Calculated properties

AgCu2PS4 [Pmn21], Co substituting for Ag, 1 in 4 / HSE06 / calculated widest gap near the Fermi level: 1.798 eV / calculated gap between filled and empty levels: 1.798 eV / net spin moment of the cell: 2 μB / largest spin moment on one atom: 1.862 μB
delafossite AgAlO2 [R-3m, no. 166] / evGW0@r2SCAN / calculated widest gap near the Fermi level: 3.028 eV / calculated gap between filled and empty levels: 3.028 eV; vs experiment: band gap = 3.2 eV (3-layer polytype, powder, diffuse reflectance)
Sr8Sn4PO15 [Cmm2, no. 35] / HSE06 / calculated widest gap near the Fermi level: 1.112 eV / calculated gap between filled and empty levels: 0.691 eV / largest spin moment on one atom: 0.368 μB
stannite Cu2ZnSiTe4 [I-42m] / r2SCAN+D4 / calculated widest gap near the Fermi level: 0.500 eV / calculated gap between filled and empty levels: 0.500 eV; vs experiment: band gap = 1.47 eV (stannite, 300 K, direct)